Computed values

| formula | symmetry | case | observed | theory | calculated Eg^dir [eV] |
|---|---|---|---|---|---|
| Ta3VO10 | Pm | at 6 GPa | - | DFT-HSE06 | 2.857 |
| hexagonal InAlO3 | P63/mmc | - | - | HSE06@PBE | 4.081 |
| SiO2 | P6222 | - | SiO2 (P42/mnm): optical gap 8.75 eV (single crystal, 290 K, optical absorption threshold) | HSE06@PBE | 7.573 |
| monoclinic MgZn3O4 | C2/m | - | MgZn3O4 (alloy, P63mc): band gap 3.83 eV (film, optical absorption) | DFT (LDA) | 1.903 |